Calculated properties

Calculations on V$_{3}$AsP$_{2}$ (space group Cmcm) with optB88-vdW yield a density of states within about 0.4 eV of the Fermi level of 0.795 states/eV per atom and an energy of mixing from VP and VAs in the P63/mmc structure of 9.462 meV/atom. With HSE06@PBE, we obtain for La$_{3}$NbO$_{7}$ (space group Cmcm) a calculated band gap of 4.75 eV. In experiments on La3NbO7 (phase not stated), the band gap is 3.9 eV (powder). Calculations on a neutral Si-site vacancy (V$_{Si}$) in SnSi$_{2}$O$_{6}$ (space group C2/c) (supercell of 36 atoms) with DFT (PBEsol) yield a mean outward shift of the defect site's first shell of neighbours of -0.103 Å and a largest shift of a host atom of 0.404 Å. With DFT-LDA, we obtain for an atomically thin sheet of 1T-HfS$_{2}$ (space group P$\bar{3}$m1) (layer count 2) an ionization energy of 6.49 eV. With DFT-LDA, we obtain for orthorhombic NiGe a volume of 12.8 Å³/atom. As measured, NiGe (Pnma) has a volume of 13.40 Å³/atom (diffraction). Calculations on a substitutional Cl impurity at the B site (Cl$_{B}$) in YB$_{2}$C$_{2}$ (space group C2/m) (substituted fraction x = 1/12) with DFT (PBE) yield a density of states within about 0.4 eV of the Fermi level of 0.132 states/eV per atom. With DFT (PBE), we obtain for theta-TaN (space group P-6m2) a density of states within about 0.4 eV of the Fermi level of 0.055 states/eV per atom, a shear modulus (Hill average) of 240.9 GPa, a Young's modulus (Hill average) of 584.0 GPa, an elastic constant C11 of 635.5 GPa, an elastic constant C12 of 200.6 GPa and an elastic constant C13 of 142.8 GPa. Experiment gives TaN (hexagonal) a Young's modulus of 590 GPa. With PW91, we obtain for an atomically thin sheet of WTe$_{2}$ (space group Pmn2$_{1}$) (1-layer) a density of states within about 0.2 eV of the Fermi level of 0.170 states/eV per atom. Calculations on WMoGeSi$_{3}$ (space group Cm) with DFT (PBE) yield a density of states within about 0.4 eV of the Fermi level of 0.157 states/eV per atom. Calculations on a substitutional Te impurity at the P site (Te$_{P}$) in ZnSnP$_{2}$ (space group P$\bar{4}$m2) (substituted fraction x = 1/16) with DFT (PBE) yield a substitution energy of 0.66 eV. With DFT (PBE), we obtain for the (11$\bar{2}$0) surface of Ga$_{5}$As$_{2}$Sb$_{3}$ (space group R3m) (t$_{film}$ = 6.3 Å) (remark: doubtful: it includes the strain energy of another functional's geometry) a surface energy of 0.46 J/m2. With MACE-MPA-0 (machine-learned potential), we obtain for the (11-20) surface of GaAl4Sb5 (space group R3m) (4.4 Å film) a surface energy of 0.45 J/m2. With rSCAN, we obtain for a substitutional Ta impurity at the W site (Ta$_{W}$) in WMoSe$_{2}$Te$_{2}$ (space group P$\bar{6}$m2) (substituted fraction x = 1/4) (remark: doubtful: it includes the strain energy of another functional's geometry) a substitution energy of -1.13 eV. Calculations on Sn$_{4}$Si$_{3}$GeO$_{16}$ (space group Imm2) with DFT (PBE) yield a volume of 10.5 Å³/atom. Calculations on In2AlGaAs3Sb (space group Pmm2) with PET-MAD-S 1.6 (machine-learned potential) yield a bulk modulus of 57 GPa. With DFT (PBE), we obtain for the (110) surface of WMoSi4 (space group P4/mmm) (4.6 Å film) a surface energy of 2.15 J/m2.